Computed values

dichromium boride in I4/mcm, no. 140 / DFT-PBEsol / volume per atom 9.1 Å^3/atom; vs observed: volume 9.67 Å³/atom (diffraction)
ordered Hg0.5Cd0.25Zn0.25S in I-4, no. 82 / r2SCAN+rVV10 / volume per atom 23.7 Å^3/atom
SSb4Y5 in I4/m, no. 87 / DFT-r2SCAN / volume per atom 28.2 Å^3/atom
Zn8NiSc15O32 in C2/m / DFT-HSE06 / volume per atom 11.8 Å^3/atom
Ag2CdSiTe4 in I-4, no. 82 / HSE06+D3 / volume per atom 30.0 Å^3/atom
TaPt6Zn intermetallic in P4/mmm, no. 123 / DFT-PBEsol / volume per atom 14.9 Å^3/atom
Li4Ba3Sn8 intermetallic in C2/m, no. 12 / r2SCAN+rVV10 / volume per atom 28.0 Å^3/atom
lanthanum copper zinc arsenide (LaCuZnAs2) in P3m1, no. 156 / r2SCAN+rVV10 / volume per atom 20.9 Å^3/atom
chromium aluminum carbide MAX phase / DFT-PBEsol / volume per atom 10.8 Å^3/atom
CNScTi in R3m, no. 160 / DFT-r2SCAN / volume per atom 10.8 Å^3/atom
Rh2O3(II)-type indium oxide / r2SCAN+rVV10 / volume per atom 12.2 Å^3/atom; vs observed: In2O3 (R-3c): volume 12.61 Å³/atom (diffraction)
B20 CoSi in P213 / r2SCAN+rVV10 / volume per atom 10.5 Å^3/atom
wurtz-stannite CdLi2S4Si / DFT-r2SCAN / volume per atom 20.7 Å^3/atom
CrB-type GaSc / DFT-r2SCAN / volume per atom 19.9 Å^3/atom; vs observed: volume 19.98 Å³/atom (diffraction)
indium gallium oxide (In2Ga4O9) in P-3c1, no. 165 / DFT-r2SCAN / volume per atom 10.7 Å^3/atom
Sn24Ge7O36(CO4) in P1 / r2SCANh / volume per atom 16.7 Å^3/atom